Computed values

* SrAu2Zn2 (P4/nmm, no. 129), lattice parameters set to SrAu2Al2 values: HSE K0 72 GPa
* InTeBr (C2/m, no. 12): TPSS (remark: doubtful: it includes the strain energy of another functional's geometry) formation energy -0.56 eV per atom
* krypton (Im-3m, no. 229), at 2 GPa: HSE06+D3 (remark: doubtful) directionally averaged hole effective mass (harmonic mean) 1.456 m_e
* HfCuPb (P6_3/mmc, no. 194): r²SCAN density 13.05 g/cm³, mean NN distance 2.783 angstrom, a-axis lattice constant 4.567 angstrom, lattice constant c 6.331 angstrom, mean bond length between the Pb site and its 3 nearest neighbours 2.636 angstrom
* LiRhS2 (R-3m, no. 166): GGA-PBEsol (remark: without LO-TO splitting) highest-frequency Γ mode without LO–TO splitting 320 cm^-1
* ordered Bi4Se0.5S2.5 (C2/m, no. 12): mBEEF (remark: doubtful: it includes the strain energy of another functional's geometry) formation energy -0.17 eV per atom
* AgZnNbO4 (I-4, no. 82), under biaxial strain of +1.5% in the (001) plane: HSE mean atomic volume 17.1 Å³/atom
* Sc2LiCu2 (I4/mmm): GGA-PBEsol lowest zone-centre optic mode frequency (negative when imaginary) 108.9 cm^-1
* Zr4GaSi (I422): LDA computed bandgap energy 0.00 eV
* Pt4CoNi5 (P4/mmm): HSEsol total magnetic moment per atom 0.84 μB/atom
* SrV2O5 (Pmmn, no. 59): GGA-PBEsol mean atomic volume 13.0 Å³/atom
* HgMn3Se3Te (P3m1, no. 156): GGA-PBEsol (remark: not the ground state; without LO-TO splitting) highest-frequency Γ mode without LO–TO splitting 210 cm^-1
* Ga2In2P3As (I-4m2, no. 119): sX-LDA computed bandgap energy 0.80 eV
* tetragonal calcium titanium oxide: SCAN mean atomic volume 11.2 Å³/atom [measured: volume 11.76 Å³/atom (298 K, diffraction)]
* HfZrS3Se (Cm, no. 8): PET-MAD-S 1.6 (machine-learned potential) (remark: doubtful: it includes the strain energy of another functional's geometry) formation energy -1.76 eV per atom
* nickel selenite (Pnma, no. 62), -4.5% (001) biaxial strain, out-of-plane dimension fixed: r²SCAN (remark: not the ground state) total magnetic moment per atom 0.40 μB/atom
* CsKH2Cl4 (I422, no. 97): WC (remark: doubtful: it includes the strain energy of another functional's geometry) formation energy -1.32 eV per atom
* CCl3F3Si (C2/m), +2.4% uniaxial strain along [100], other dimensions held: HSE06+D3 mean NN distance 1.669 angstrom, smallest first-neighbour distance of chlorine 2.008 angstrom, longest center-to-vertex distance in the Cl coordination polyhedron 2.009 angstrom
* ilmenite-type calcium tin oxide: HSE computed Eg^dir 5.114 eV
* Hg2MgTe3 (P-3m1, no. 164): HISS density of states within about 0.2 eV of the Fermi energy 0.390 states/eV per atom
* Ge3Se4 (C2/m, no. 12), under biaxial strain of -0.8% in the (010) plane: r²SCAN longest center-to-vertex distance in the Se coordination polyhedron 2.839 angstrom, strain perpendicular to the (010) plane 0.599 %
* SrLiP (P63/mmc), on the lattice of SrLiAs: MACE-MPA-0 (machine-learned potential) K0 37 GPa
* NiOF3 (C2/m, no. 12): r²SCAN largest local magnetic moment (spin contribution) 2.047 Bohr magnetons
* Ca2In (Cmcm, no. 63), at 1.5 GPa: GGA-PBEsol mean atomic volume 29.5 Å³/atom [measured: Ca2In (Pnma) at ambient pressure: volume 32.53 Å³/atom (diffraction)]
* PbTi2ZrO6 (Fm-3m, no. 225), at 8 GPa: GGA-PBEsol mean atomic volume 11.2 Å³/atom
* Ga2Sn4BiAs (P1, no. 1): PET-OMat-S (machine-learned potential) formation energy 0.02 eV per atom
* MnAl2HfO6 (R3, no. 146): MACE-MPA-0 (machine-learned potential) (remark: not the ground state) second-order elastic constant C44 73.97 GPa, Poisson's ratio (Voigt–Reuss–Hill average) 0.290, longitudinal wave velocity of the polycrystalline aggregate 6.807 km s⁻¹, polycrystalline shear wave velocity 3.702 km s⁻¹, Debye temperature from elastic wave velocities 562.8 K
* FeCu4S5 (I-4): r²SCAN (remark: doubtful) mean bond length between the Fe site and its 4 nearest neighbours 2.224 angstrom
* Cd3MgZn2Se5Te (Cm, no. 8), under +0.75% shear between [100] and [010]: GGA-PBEsol electron effective mass m* 0.08 m_e
* Zr3InN2 (P6_3/mmc, no. 194): PET-OMAD-S (machine-learned potential) formation energy -1.49 eV per atom
* CsRb3Gd4O8 (R-3m, no. 166): GGA-PBEsol mean atomic volume 17.6 Å³/atom
* AlGa (R-3m): r²SCAN (remark: without LO-TO splitting) highest-frequency Γ mode without LO–TO splitting 271 cm^-1